1. Sr4P2BrCl [#10]: r²SCAN+rVV10 calculated band gap 1.70 eV
2. Rh4BiGd3O14 [#166]: HSE06 calculated band gap 0.00 eV
3. Mo4W3V4 [#12]: r²SCAN calculated band gap 0.00 eV
4. Cr2Tl3RbCl9 [#164]: HSE06 calculated band gap 0.50 eV
5. C16H15NO2 [P-1]: r²SCAN+rVV10 calculated band gap 2.40 eV
6. La2NiO4 [Cmce]: HSE06 calculated band gap 3.42 eV; vs experiment: optical gap 4.0 eV (for charge-transfer excitations, at an unstated temperature)
7. HfGaRbBr6 [#163]: HSE06 calculated band gap 3.54 eV
8. suzukiite (VBaSi2O7): HSE06 calculated band gap 4.48 eV
9. MgCd2Se2S [Cmc21]: GW (G₀W₀@r²SCAN) calculated band gap 2.90 eV
10. PdRbCsF6 [#156]: r²SCAN calculated band gap 2.75 eV
11. InRhU [#189]: r²SCAN calculated band gap 0.00 eV
12. V3Nb2As2 [#12]: r²SCAN calculated band gap 0.00 eV
13. ZnGdGe [#194]: r²SCAN calculated band gap 0.00 eV
14. Sn2NiCa2 [#12]: r²SCAN calculated band gap 0.00 eV
15. C12H9BrN2 [#2]: HSE06 calculated band gap 2.07 eV
16. RhCuAuZn [Pmmm]: r²SCAN calculated band gap 0.00 eV
17. KCs2F3 [#71]: HSE06 calculated band gap 7.40 eV
18. AgPd12Y3 [#123]: r²SCAN calculated band gap 0.00 eV
19. Mg3NF3 [#221]: GW (G₀W₀@r²SCAN) calculated band gap 7.05 eV
20. OsK2Br2Cl4 [#12]: HSE06 calculated band gap 1.42 eV
21. SnMg5Li3As3 [#160]: r²SCAN calculated band gap 0.19 eV
22. MnGeO [#31]: HSE06 calculated band gap 0.00 eV
23. Er3CeS6 [#11]: r²SCAN (remark: 4f levels left out) calculated band gap 0.45 eV
24. GaCdAsS [#160]: HSE06 calculated band gap 1.40 eV
25. NaNpO6As [#2]: HSE06 calculated band gap 3.72 eV
26. RhOF [#4]: HSE06 calculated band gap 1.53 eV
27. ZnRh4Hf5 [#123]: r²SCAN calculated band gap 0.00 eV
28. Cd3CaBr8 [#166]: HSE06 calculated band gap 4.09 eV
29. Ag4SO4 [#121]: HSE06 calculated band gap 0.00 eV
30. C12H16Br2O2 [#2]: HSE06 calculated band gap 4.44 eV
31. Zr9O2N4 [P-3c1]: HSE06 calculated band gap 0.00 eV
32. VFe4Pd5 [P4/mmm]: r²SCAN calculated band gap 0.00 eV